Calculated properties

| Crystal | Symmetry | Case | Method | Result | experiment |
|---|---|---|---|---|---|
| GdMg4Pt | #189 | - | r2SCAN meta-GGA | formation energy per atom -0.33 eV/atom | - |
| EuSn | #63 | - | r2SCAN meta-GGA | computed VBM–CBM gap 0.00 eV | - |
| alpha-cristobalite GaPO4 | - | - | r2SCAN meta-GGA | compression modulus 19 GPa | - |
| RbLuS2 | #194 | - | HSE06 hybrid DFT | computed VBM–CBM gap 3.28 eV | RbLuS2 (R-3m): optical gap 4.0 eV (at room temperature, from photoluminescence excitation spectra, on an Eu-doped single crystal) |
| Cs2CdBr2Cl2 | #139 | - | r2SCAN+rVV10 | V/N 34.8 Å³/atom | - |
| Li6BN3 | Pmmm | - | r2SCAN meta-GGA | V/N 10.5 Å³/atom | - |
| LiAg2SbS3 | Cc | - | r2SCAN+rVV10 | formation energy per atom -0.49 eV/atom | - |
| RbCuCl3 | #60 | - | r2SCAN meta-GGA | largest atomic magnetic moment 0.58 μB; μ_0M 0.00 T; energy advantage of parallel spin alignment over the best alternative arrangement -3 meV per magnetic atom | - |
| ScMn2P2 | #139 | - | DFT (PBE) | computed VBM–CBM gap 0.00 eV | - |
| laffittite (AgHgAsS3) | - | - | r2SCAN meta-GGA | formation energy per atom -0.19 eV/atom | - |
| HgSe | #87 | - | r2SCAN meta-GGA | net spin moment 0.00 Bohr magnetons per atom | - |
| Mn(OH)3 | #9 | - | r2SCAN+U+rVV10 | D_calc 3.40 g cm⁻³; energy relative to the most stable decomposition products 22 meV/atom | - |
| PTe3 | P321 | no spin | r2SCAN+rVV10 | computed VBM–CBM gap 1.16 eV | - |
| Ca2LaRuO6 | P21 | - | r2SCAN meta-GGA | V/N 13.2 Å³/atom | - |
| Cs3NiO2 | #58 | - | r2SCAN+rVV10 | formation energy per atom -1.16 eV/atom | - |
| HgPt2I6 | P1 | - | r2SCAN meta-GGA | net spin moment 0.00 Bohr magnetons per atom | - |